Computed values

- tungsten dioxide (P2₁/c): DFT-r2SCAN density of states within about 0.4 eV of the Fermi level 0.143 states/eV per atom
- beta-silicon nitride, +1.5% axial strain in the [0001] direction: HSE06@PBE calculated band gap 5.45 eV; vs measured: unstrained Si3N4 (amorphous): band gap = 5.0 eV (298 K)
- PdCoOS (R3m), (112̄0)-plane biaxial strain: +1%: DFT-PBEsol (remark: doubtful) density of states within about 0.2 eV of the Fermi level 0.430 states/eV per atom
- ordered W₀.₃₇₅Mo₀.₆₂₅N (P3̄m1), -1% axial strain in the [11̄00] direction: PET-OMat-S (machine-learned potential) energy relative to the unstrained cell 1.663 meV/atom, uniaxial stress, positive in tension -5.044 GPa
- Te₂SO₉ (Cmmm): DFT-r2SCAN calculated band gap 0.00 eV
- HfMoN2F2 (P-4m2): DFT-PBE net moment 0.33 μB/atom
- VMoS₃Se, ultrathin sheet, fixed WMoS₃Se cell: DFT-PBEsol density of states within about 0.2 eV of the Fermi level 0.596 states/eV per atom
- molybdenum (Im3̄m): DFT-PBE volume 15.8 Å³/atom; vs measured: volume = 15.57 Å³/atom (diffraction)
- Al₄TeSeS₂ (P3m1): PBE+D3(BJ) hole mass (harmonic mean over directions) 0.304 m_e, shear modulus (Hill average) 18.96 GPa, Young's modulus (Hill average) 47.33 GPa, elastic constant C11 94.85 GPa, elastic constant C12 24.63 GPa
- ordered SnS₁.₅Te₀.₅ (P3m1): DFT-r2SCAN density of states within about 0.2 eV of the Fermi level 0.218 states/eV per atom
- ordered Hf₀.₇₅Zr₀.₂₅O₂ (P4̄2m), -1% axial strain in the [001] direction: DFT-PBEsol lowest optical phonon at the zone centre (negative if imaginary) 89.94 cm⁻¹, mean electronic relative permittivity 5.307, long-wavelength refractive index (mean over directions) 2.304, birefringence (extraordinary less ordinary index) -0.118
- GaSc₃O₆ (R3), (0001)-plane biaxial strain: +1%: DFT-PBEsol mean electron mass 1.80 m_e